[PBE+D3(BJ)] ordered In0.5Ga0.5S in P-3m1, no. 164, under biaxial strain of +1.5% in the (0001) plane: energy relative to the unstrained cell = 3.242 meV/atom, mean in-plane stress, positive in tension = 1.511 GPa
[PET-OMat-S (machine-learned potential)] VSn2NbSe8 (vanadium tin niobium selenide) in P2/m, no. 10 (remark: doubtful: it includes the strain energy of another functional's geometry): energy of formation = -0.47 eV/atom
[PBE+D3(BJ)] ordered AuBr0.5I0.5 in Amm2, no. 38, (010) in-plane biaxial strain of +2%, no out-of-plane cell relaxation: mean distance to the nearest neighbour = 2.635 Å, shortest distance from I to its first shell of neighbours = 2.692 Å, longest distance from I to its first shell of neighbours = 2.692 Å
[PBE0] ZrSnSe4 (zirconium tin selenide) in P-3m1, no. 164: calculated smallest direct gap = 2.386 eV
[SevenNet-0 (machine-learned potential)] Ga5As3Sb2 in Imm2: energy of formation = -0.25 eV/atom
[rVV10] 2H-WS2 in P63/mmc: volume = 18.6 Å³/atom; vs experimental value: volume 17.68 Å³/atom (diffraction)
[DFT-PBEsol] MnFeNi2P2 (manganese iron nickel phosphide) in Pmn21, no. 31, under biaxial strain of +2% in the (001) plane: longest distance from Mn to its first shell of neighbours = 2.394 Å, strain normal to the (001) plane = -1.625 %
[EAM (force field)] CoAl3Cu2 intermetallic in P4mm, no. 99, pressurized to 1.5 GPa: volume = 14.0 Å³/atom
[DFT (LDA)] FePt2Ni5 intermetallic in P4/mmm, no. 123, under biaxial strain of -1.5% in the (001) plane: density of states within about 0.2 eV of the Fermi level = 1.317 states/eV per atom, spin polarisation near the Fermi level = -50.41 %, largest spin moment on one atom = 2.813 μB
[DFT-PBEsol] ordered In0.5Ga0.5P0.5As0.5 in P3m1, no. 156, under biaxial strain of -1.6% in the (0001) plane: energy relative to the unstrained cell = 5.661 meV/atom, mean in-plane stress, positive in tension = -2.349 GPa
[DFT-PBEsol] BAlP2 in R3m, no. 160: volume = 15.8 Å³/atom
[PET-OMAD-S (machine-learned potential)] ZrSi3CGe3 in Pmm2, no. 25: lowest optical phonon at the zone centre (negative if imaginary) = 50.83 cm⁻¹
[optB88-vdW] In2Ga3Sb5 in Imm2, -2.4% uniaxial strain along [100]: uniaxial stress, positive in tension = -1.545 GPa
[DFT (LDA)] CdZnSSe in P3m1, -1.2% uniaxial strain along [0001]: volume = 22.8 Å³/atom
[PET-OMAD-S+D3(BJ) (machine-learned potential)] ordered GeS1.5Se0.5 in P3m1, no. 156: lowest optical phonon at the zone centre (negative if imaginary) = 25.48 cm⁻¹
[PBE+D3(BJ)] ordered HfNCl0.5Br0.5 in Pmm2, no. 25: volume = 20.1 Å³/atom
[GW (G₀W₀@PBE)] 4H-SiC, under biaxial strain of +0.5% in the (0001) plane: calculated band gap = 3.08 eV; vs experimental value: unstrained SiC (4H polytype, P63mc): band gap 3.26 eV
[RPBE] MgInAlO4 (magnesium indium aluminum oxide) in R3m, no. 160, pressurized to 6 GPa: mean electron mass = 0.33 m_e
[DFT-r2SCAN] hexagonal Gd2O3, under biaxial strain of -1% in the (0001) plane (remark: doubtful): mean electron mass = 2.72 m_e
[DFT-PBE] CsRbNaScF6 in P42/mmc, no. 131: energy of formation = -3.31 eV/atom
[MACE-MPA-0 (machine-learned potential)] Al3Ta3N8 in Pm, +1.5% biaxial strain in the (001) plane: energy relative to the unstrained cell = 3.192 meV/atom, mean in-plane stress, positive in tension = 2.394 GPa
[Stillinger-Weber (force field)] HgCd2S3 (mercury cadmium sulfide) in P63mc, no. 186: volume = 24.9 Å³/atom
[DFT-PBEsol] B20 CrSi, under uniaxial strain of +1.5% in the [111] direction: volume = 11.8 Å³/atom; vs experimental value: unstrained CrSi (P213): volume 12.33 Å³/atom (diffraction)
[DFT-PBE] Sn4P3 (tin phosphide) in R-3m, no. 166, under uniaxial strain of +1.5% in the [11-20] direction: calculated band gap = 0.00 eV
[AM05] CoPtGeSi in Pm, no. 6: density of states within about 0.2 eV of the Fermi level = 0.240 states/eV per atom
[MACE-MPA-0 (machine-learned potential)] TiSiO4 in F-43m, no. 216: bulk modulus = 105 GPa
[DFT (LDA)] Ga3AsSb2 in I-4m2, no. 119 (remark: doubtful): shear modulus (Hill average) = 32.53 GPa, Young's modulus (Hill average) = 82.64 GPa, elastic constant C11 = 106.1 GPa, elastic constant C12 = 31.43 GPa, elastic constant C13 = 43.13 GPa, elastic constant C33 = 91.68 GPa
[SCAN] AlB7N8 in Imm2, no. 44 (remark: doubtful: it includes the strain energy of another functional's geometry): energy of formation = -1.16 eV/atom
[DFT (LDA)] InAl2Sb3 in I-4m2: shear modulus (Hill average) = 26.94 GPa, Young's modulus (Hill average) = 69.07 GPa, elastic constant C11 = 94.34 GPa, elastic constant C12 = 24.24 GPa, elastic constant C13 = 40.54 GPa
[GFN1-xTB (tight binding)] ordered Sn0.2Si0.8C in Imm2, no. 44, under biaxial strain of -3% in the (001) plane: energy relative to the unstrained cell = 22.71 meV/atom, mean in-plane stress, positive in tension = -10.75 GPa
[r2SCAN+rVV10] Ag2ClF in P4/mmm, no. 123: hole mass (harmonic mean over directions) = 0.614 m_e
[DFT-PBE] ordered In0.6Ga0.4P0.8As0.2 in R3m, no. 160: volume = 24.7 Å³/atom